PET-OMat-S (machine-learned potential) gives ordered Hf0.5Zr0.5Cr2 (F-43m, cubic) an enthalpy of formation of -0.07 eV/atom.

GFN1-xTB (tight binding) predicts that Al6PAs5 (C222) (-0.75% biaxial strain in the (001) plane) has a strain energy of 0.637 meV/atom and a direction-averaged in-plane stress σip (positive for tension) of -0.643 GPa.

r2SCAN gives NiAs-type MgTe (P63/mmc) (+1.5% biaxial strain in the (11-20) plane) an atomic volume of 26.8 Å³ per atom. In the lab, unstrained MgTe (P63mc) shows a volume of 33.00 Å³/atom (diffraction).

HSE06 predicts that Al3 As1 P1 Sb1 (Cm, monoclinic) (pressure: 1.5 GPa) has an atomic volume of 23.5 Å³ per atom.

PBEsol gives FeB-type hafnium monosilicide (pressure: 2.5 GPa) a near-Fermi-level density of states (DOS, window half-width ≈ 0.2 eV) of 0.219 states/eV per atom.

LDA gives Cs3 Cu2 P2 Rb1 (Pm, monoclinic) an atomic volume of 29.1 Å³ per atom.

PBEsol predicts that Al2 As1 In2 P3 (P-4m2, tetragonal) has a lowest Γ-point phonon frequency excluding acoustic modes (imaginary reported as negative) of 49.51 1/cm.

HSE06 predicts that Ag1 Li2 Na3 Sb2 (P3m1, trigonal) has an enthalpy of formation of -0.50 eV/atom.

PBEsol predicts that MgY2Zn (P4/mmm) (remark: without LO-TO splitting) has a maximum zone-center phonon frequency (no LO-TO splitting) of 219 1/cm.

HSE06 gives Ga3BSb4 (P-4m2) a lowest Γ-point phonon frequency excluding acoustic modes (imaginary reported as negative) of 51.23 1/cm.

r2SCAN+rVV10 predicts that Ca1 Ni2 Y1 (P4/mmm, tetragonal) has a near-Fermi-level density of states (DOS, window half-width ≈ 0.2 eV) of 0.548 states/eV per atom and a Fermi velocity averaged over the Fermi surface of 5.078 10⁵ m/s.

BLYP predicts that Al1 Cu1 Ni1 Ti1 (F-43m, cubic) has an enthalpy of formation of -0.49 eV/atom.

SCAN+rVV10 predicts that Ag1 Co1 Ti1 (I4mm, tetragonal) has a near-Fermi-level density of states (DOS, window half-width ≈ 0.2 eV) of 0.516 states/eV per atom and a Fermi velocity averaged over the Fermi surface of 2.533 10⁵ m/s.

r2SCAN+SOC gives TiGaAs (P4/nmm) an atomic volume of 16.8 Å³ per atom.

HSE06+BSE predicts that kesterite Li2CuPS4 has a binding energy of the first direct exciton of 0.478 eV and a refractive index at 589 nm including excitonic effects of 2.490.

r2SCAN gives arsenopyrite-type FeAsTe an atomic volume of 17.9 Å³ per atom.

PBE0 gives ordered Mg0.75Zn0.25O (P-43m, cubic) a theoretical smallest direct gap of 5.152 eV.

PET-OMat-S (machine-learned potential) gives Te4 W3 (P6_3/m, hexagonal) (remark: without LO-TO splitting) a maximum zone-center phonon frequency (no LO-TO splitting) of 200 1/cm.

r2SCAN+rVV10 gives HfZrS4 (P-3m1) an atomic volume of 22.5 Å³ per atom.

HSE06 gives Ag1 Cu4 Hf1 (F-43m, cubic) a near-Fermi-level density of states (DOS, window half-width ≈ 0.2 eV) of 0.399 states/eV per atom, a G_VRH of 64.51 GPa, an E_VRH of 167.3 GPa, an elastic stiffness constant C11 of 215.0 GPa, an elastic stiffness constant C12 of 98.25 GPa and an elastic stiffness constant C44 of 68.98 GPa.

HSE06 predicts that ordered BaGa0.5Al3.5 (P-4m2, tetragonal) has an enthalpy of formation of -0.31 eV/atom.

PBEsol predicts that Ca1 Ga3 La2 (P4/mmm, tetragonal) (uniaxial [001] strain of -2.4%) has an atomic volume of 24.8 Å³ per atom.

HSE06 gives Mg2Mn2SeTe3 (P-4m2) (remark: not the ground state) an atomic volume of 31.5 Å³ per atom.

r2SCAN gives Al5 As5 In2 Sb2 (R3m, rhombohedral) a lowest Γ-point phonon frequency excluding acoustic modes (imaginary reported as negative) of 29.98 1/cm, an isotropic average of the lattice thermal conductivity tensor at room temperature of 18.04 W m-1 K-1, a lattice thermal conductivity perpendicular to the c axis at room temperature of 21.33 W m-1 K-1, a lattice thermal conductivity in the c direction at room temperature of 11.46 W m-1 K-1 and a κl,avg (300 K, no isotope scattering) of 18.14 W m-1 K-1.